Calculated properties

GeF2 (Pnma) (+1.5% biaxial strain in the (001) plane, other dimensions held) was studied in revPBE+D3(BJ) (remark: doubtful), where its directional harmonic mean hole mass ⟨1/m_h*⟩⁻¹ equals 5.491 m₀.

AlB₃N₄ (C2/m) (ε_biax = +1% in the (001) plane) was studied in r2SCAN+rVV10, where its directional harmonic mean hole mass ⟨1/m_h*⟩⁻¹ equals 1.288 m₀, its E_strained − E_unstrained equals 3.647 meV/atom and its half-trace of the in-plane stress tensor (compression negative) equals 6.466 GPa.

InB2AlP4 (Amm2) (-1% uniaxial strain along [001]) was studied in DFT-PBEsol (remark: doubtful: the gap is so narrow that the bands may be inverted), where its directional harmonic mean hole mass ⟨1/m_h*⟩⁻¹ equals 0.259 m₀.

Li₂TeO₃ (C2/c) (ε_biax = -3.6% in the (001) plane) was studied in DFT (LDA), where its directional harmonic mean hole mass ⟨1/m_h*⟩⁻¹ equals 3.501 m₀.

Within PBE+D3(BJ), WMoS3Se (Cm) (+1.5% biaxial strain in the (100) plane) is found to have a directional harmonic mean hole mass ⟨1/m_h*⟩⁻¹ of 0.676 m₀, an E_strained − E_unstrained of 6.395 meV/atom and a half-trace of the in-plane stress tensor (compression negative) of 3.865 GPa.

Within vdW-DF-C09, LuKTe₂ (I4/mcm) is found to have a directional harmonic mean hole mass ⟨1/m_h*⟩⁻¹ of 0.829 m₀.

ordered CdSe₀.₇₅Te₀.₂₅ (Cm) was studied in DFT-PBEsol (remark: doubtful: the gap is so narrow that the bands may be inverted), where its directional harmonic mean hole mass ⟨1/m_h*⟩⁻¹ equals 0.105 m₀.

PbAl₂TiO₆ (I4̄2m) (under an applied pressure of 10 GPa) was studied in DFT-PBE (remark: doubtful), where its directional harmonic mean hole mass ⟨1/m_h*⟩⁻¹ equals 0.778 m₀.

Within LDA (VWN), a freestanding sheet of SnO (uniaxial strain ε_xx = +1.5%, x ∥ shortest lattice vector) (remark: doubtful) is found to have a directional harmonic mean hole mass ⟨1/m_h*⟩⁻¹ of 4.070 m₀.

In experiments on ZnS (P63mc), the hole mass is 1.4 m_e (along c, top). 2H-ZnS was studied in rSCAN, where its directional harmonic mean hole mass ⟨1/m_h*⟩⁻¹ equals 0.471 m₀.

WMo3S8 (Pmm2) was studied in PBE+D3(BJ), where its directional harmonic mean hole mass ⟨1/m_h*⟩⁻¹ equals 0.701 m₀, its G_Hill equals 46.73 GPa, its aggregate Young's modulus Y (VRH) equals 112.6 GPa and its Hill-averaged Poisson ratio equals 0.204.

B₂PN (P4̄m2) was studied in DFT (r2SCAN), where its directional harmonic mean hole mass ⟨1/m_h*⟩⁻¹ equals 0.276 m₀.

cristobalite-like BPO₄ (+0.5% uniaxial deformation along [100]) was studied in DFT-PBE (remark: doubtful), where its directional harmonic mean hole mass ⟨1/m_h*⟩⁻¹ equals 3.841 m₀.

Rb3Sb2Cl9 (P321) was studied in DFT-PBEsol, where its directional harmonic mean hole mass ⟨1/m_h*⟩⁻¹ equals 0.813 m₀.

Within DFT (LDA), YGa₂AlAs₄ (Pm) is found to have a directional harmonic mean hole mass ⟨1/m_h*⟩⁻¹ of 0.707 m₀.

LiBi₂NbO₆ (Pm) was studied in DFT-PBE, where its directional harmonic mean hole mass ⟨1/m_h*⟩⁻¹ equals 2.393 m₀.

Within DFT (LDA), a freestanding sheet of GaTe (remark: doubtful) is found to have a directional harmonic mean hole mass ⟨1/m_h*⟩⁻¹ of 2.187 m₀.

Within mBJ, Ga3AlIn2N6 (P31m) (-1.5% uniaxial strain along [1-100]) is found to have a directional harmonic mean hole mass ⟨1/m_h*⟩⁻¹ of 0.597 m₀.

Within r2SCAN+D3(BJ), schuetteite (Hg₃SO₆) (P3₁21) (+2.4% (0001) biaxial strain, out-of-plane dimension fixed) is found to have a directional harmonic mean hole mass ⟨1/m_h*⟩⁻¹ of 1.721 m₀, an E_strained − E_unstrained of 10.81 meV/atom and a half-trace of the in-plane stress tensor (compression negative) of 5.173 GPa.

Within DFT-PBE, HfGe5N8 (I-4) (remark: doubtful) is found to have a directional harmonic mean hole mass ⟨1/m_h*⟩⁻¹ of 1.002 m₀.

Within PBE+D3(BJ), demicheleite-(Br) (BiSBr) (Pnma) (-2% biaxial strain in the (010) plane) (remark: doubtful) is found to have a directional harmonic mean hole mass ⟨1/m_h*⟩⁻¹ of 0.865 m₀.

BaAl2HfO6 (P4/mmm) was studied in DFT (LDA), where its directional harmonic mean hole mass ⟨1/m_h*⟩⁻¹ equals 2.071 m₀.

Within PBEsol+U, LaBiGa2O6 (R32) is found to have a directional harmonic mean hole mass ⟨1/m_h*⟩⁻¹ of 1.498 m₀.

Sr2TiSnO6 (Pmm2) was studied in optB86b-vdW (remark: doubtful), where its directional harmonic mean hole mass ⟨1/m_h*⟩⁻¹ equals 1.132 m₀.

Within GLLB-SC, KCaCO₃F (P6̄m2) (remark: doubtful) is found to have a directional harmonic mean hole mass ⟨1/m_h*⟩⁻¹ of 2.167 m₀.

PbAl₂ZrO₆ (I4̄2m) was studied in DFT-PBEsol, where its directional harmonic mean hole mass ⟨1/m_h*⟩⁻¹ equals 0.734 m₀.

PbZn₅S₃Se₃ (P3m1) (keeping the CdZn₅S₃Se₃ lattice) was studied in DFT-PBE, where its directional harmonic mean hole mass ⟨1/m_h*⟩⁻¹ equals 0.734 m₀.

Within DFT-PBE, LiCl (P63/mmc) (remark: doubtful) is found to have a directional harmonic mean hole mass ⟨1/m_h*⟩⁻¹ of 1.893 m₀.

Within DFT-PBE, Ba2InGaO4F2 (I4/mmm) (remark: doubtful) is found to have a directional harmonic mean hole mass ⟨1/m_h*⟩⁻¹ of 1.022 m₀.

Within DFT-PBE, half-Heusler TiNiSi is found to have a directional harmonic mean hole mass ⟨1/m_h*⟩⁻¹ of 1.138 m₀.

Pb₂HfTiO₆ (Pmm2) was studied in DFT-PBEsol (remark: doubtful), where its directional harmonic mean hole mass ⟨1/m_h*⟩⁻¹ equals 0.501 m₀.

Within r2SCAN+rVV10, Ga₂B₂N₃As (Pmm2) (remark: doubtful) is found to have a directional harmonic mean hole mass ⟨1/m_h*⟩⁻¹ of 1.409 m₀.